Formula  Space group  Case  Method  Remark  Result  experiment
Sr₃Bi₂S₄Te₂  R-3m  Ba dopant on a Sr site (Ba(Sr)) (site 2 of 2), sublattice concentration 1/9  ωB97X  -  computed max. energy gap near E_F 5.521 eV; computed occupied-unoccupied gap 5.521 eV  -
chalcopyrite silver thiogallate  -  Y dopant on an Ag site (Y(Ag)), sublattice concentration 1/16  LC-ωPBE  doubtful: a hybrid seldom loses a moment, so this one has probably kept a false state from its start  computed max. energy gap near E_F 4.004 eV; total spin moment m_s of the cell 0.000 μ_B; maximum local spin moment 0.000 μ_B  undoped AgGaS2 (I-42d): band gap = 2.73 eV
ordered Cd₀.₂Zn₀.₈S  Cm  neutral H interstitial (Hᵢ), calculated in a cell of 30 atoms  DD-RSH-CAM  -  computed max. energy gap near E_F 2.549 eV; computed occupied-unoccupied gap 0.635 eV; total spin moment m_s of the cell 1 μ_B; maximum local spin moment 0.177 μ_B  Cd0.2Zn0.8S (alloy, F-43m): band gap = 3.25 eV (film, 190 nm, optical absorption)
Ruddlesden–Popper Sr₄Ti₃O₁₀  -  Br dopant on an O site (Br(O)) (site 1 of 4), 10% Br-doped  GGA-PBEsol  -  computed max. energy gap near E_F 2.235 eV; computed occupied-unoccupied gap 0.000 eV  Sr4Ti3O10 (I4/mmm): band gap = 3.39 eV (film, 49.3 nm, in the basal plane, ellipsometry and reflectivity)
La₂ScFeO₆  P-1  neutral La vacancy defect (Vac(La)), calculated in a cell of 30 atoms  GGA-PBEsol  not the ground state  computed max. energy gap near E_F 0.435 eV; computed occupied-unoccupied gap 0.000 eV  -
Bi₂MoO₆  P4₂/mnm  -  GGA-PBEsol  -  computed max. energy gap near E_F 0.836 eV; computed occupied-unoccupied gap 0.836 eV  Bi2MoO6 (orthorhombic Aurivillius, Pca21): band gap = 2.54 eV (powder, UV-vis diffuse reflectance)
strontium magnesium molybdate  P-1  -  HSE06  -  computed max. energy gap near E_F 3.648 eV; computed occupied-unoccupied gap 3.648 eV  optical gap = 2.7 eV (at room temperature, from the onset of optical absorption)
thortveitite-type scandium pyrogermanate  C2/m  -  r²SCAN+D3(BJ)  -  computed max. energy gap near E_F 5.115 eV; computed occupied-unoccupied gap 5.115 eV  -
cadmium metastannate  R3c  neutral F interstitial (Fᵢ), calculated in a cell of 40 atoms  HSE06  -  computed max. energy gap near E_F 1.795 eV; computed occupied-unoccupied gap 1.795 eV; total spin moment m_s of the cell 1 μ_B; maximum local spin moment 0.739 μ_B  undoped CdSnO3 (Pnma): band gap = 3.0 eV (powder)
Ba₂GaSnAs  P-1  neutral Ba vacancy defect (Vac(Ba)) (10-fold site), calculated in a cell of 30 atoms  HSE06  -  computed max. energy gap near E_F 0.286 eV  -
lithium aluminum selenide  Pna2₁  neutral Al vacancy defect (Vac(Al)), calculated in a cell of 32 atoms  DD-r²SCANH  doubtful  computed max. energy gap near E_F 1.658 eV  undoped LiAlSe2 (Pna21): band gap = 3.6 eV (powder, optical band gap)
CuAlSTe  Cc  Se dopant on a Te site (Se(Te)), sublattice concentration 1/10  HSE06  -  computed max. energy gap near E_F 2.441 eV; computed occupied-unoccupied gap 2.441 eV  -
wolframite-type scandium tantalate  -  C dopant on an O site (C(O)) (next to 2 Sc and 1 Ta), sublattice concentration 1/16  HISS  doubtful  computed max. energy gap near E_F 3.180 eV  -
Mg₂CdZn₄O₇  Cm  neutral interstitial Cd (Cdᵢ), calculated in a cell of 28 atoms  HSE12s  -  computed max. energy gap near E_F 2.281 eV; computed occupied-unoccupied gap 2.281 eV  -
VB₂F₈  C2/m  neutral Li interstitial (Liᵢ), calculated in a cell of 33 atoms  Hartree-Fock  doubtful  computed max. energy gap near E_F 8.918 eV  -
Y₃TaO₇  P-1  -  LDA  -  computed max. energy gap near E_F 3.644 eV; computed occupied-unoccupied gap 3.644 eV  -
Tl₄ZrTe₄  C2/m  neutral O interstitial (Oᵢ), calculated in a cell of 27 atoms  M06-SX  -  computed max. energy gap near E_F 1.569 eV; computed occupied-unoccupied gap 1.569 eV  -
V2Ti2O7  C2/m  Nb substituting for Ti, 1 in 6  r²SCAN  -  computed max. energy gap near E_F 0.326 eV; computed occupied-unoccupied gap 0.000 eV  -
B-niobium(V) oxide  C2/c  Lu dopant on a Nb site (Lu(Nb)), sublattice concentration 1/8  SCAN  -  computed max. energy gap near E_F 1.890 eV; computed occupied-unoccupied gap 0.019 eV  undoped Nb2O5 (phase not stated): band gap = 3.49 eV (approximate)
ordered AlP₀.₈As₀.₂  Cm  neutral antisite As on the P sublattice (As(P)) (site 1 of 4), calculated in a cell of 50 atoms  AK13  -  computed max. energy gap near E_F 2.818 eV; computed occupied-unoccupied gap 2.818 eV  -
Ba₂ZrSnO₆  P4/mmm  neutral O vacancy defect (Vac(O)) (next to 2 Zr), calculated in a cell of 30 atoms  r²SCAN+D3(BJ)-ATM  -  computed max. energy gap near E_F 3.058 eV; computed occupied-unoccupied gap 0.590 eV  undoped BaZr0.5Sn0.5O3 (alloy, Pm-3m): band gap = 4.2 eV (UV-vis diffuse reflectance at room temperature)
InAlS3  P63/mmc  neutral In vacancy, 30-atom cell  r²SCAN  -  computed max. energy gap near E_F 1.583 eV; computed occupied-unoccupied gap 0.000 eV  -
P₂WO₈  P-1  S dopant on an O site (S(O)) (site 4 of 6), sublattice concentration 1/32  HSEsol  -  computed max. energy gap near E_F 2.984 eV; computed occupied-unoccupied gap 2.984 eV  -
Zn₇S₃Se₄  R3m  Bi dopant on a Se site (Bi(Se)) (site 2 of 4), sublattice concentration 1/12  HSE06  doubtful: a missing or small moment may come from starting with too little spin, or none  computed max. energy gap near E_F 1.178 eV; total spin moment m_s of the cell 0.000 μ_B; maximum local spin moment 0.000 μ_B  -
K2CaCdSb2  P-4m2  S substituting for Sb, 1 in 8  mBEEF  -  computed max. energy gap near E_F 0.796 eV; computed occupied-unoccupied gap 0.000 eV  -
Ge2Si  P-3m1  -  rSCAN  -  computed max. energy gap near E_F 0.693 eV; computed occupied-unoccupied gap 0.693 eV  -
In₃GaSe₂S₂  P3m1  As dopant on a S site (As(S)) (site 4 of 4), sublattice concentration 1/12  r²SCAN+D3(BJ)  doubtful: the moment doesn't fit the electron count, so bands are partly filled on this k-mesh  computed max. energy gap near E_F 0.648 eV; computed occupied-unoccupied gap 0.000 eV  -
Ga₂AlN₃  Pm  neutral Ga vacancy defect (Vac(Ga)) (site 1 of 4), calculated in a cell of 48 atoms  HSE06  -  computed max. energy gap near E_F 1.462 eV; computed occupied-unoccupied gap 0.870 eV; total spin moment m_s of the cell 3 μ_B; maximum local spin moment 0.625 μ_B  Ga2AlN3 (alloy, P63mc): band gap = 4.09 eV (film, photoluminescence peak)
Ga₆PAs₅  Pm  Zn dopant on a Ga site (Zn(Ga)) (site 3 of 6), sublattice concentration 1/12  GGA-PBEsol  -  computed max. energy gap near E_F 0.614 eV; computed occupied-unoccupied gap 0.000 eV  -
ordered Ga₀.₇₅Al₀.₂₅Se  P3m1  -  HSE06+D3(BJ)  -  computed max. energy gap near E_F 1.689 eV; computed occupied-unoccupied gap 1.689 eV  -
YGaO₃  C2/c  -  GGA-PBEsol  -  computed max. energy gap near E_F 3.313 eV; computed occupied-unoccupied gap 3.313 eV  -
CaPb2SnTe4  P2/m  neutral Te vacancy (next to 1 Ca, 3 Pb and 2 Sn), 32-atom cell  r²SCAN  -  computed max. energy gap near E_F 0.766 eV; computed occupied-unoccupied gap 0.766 eV  -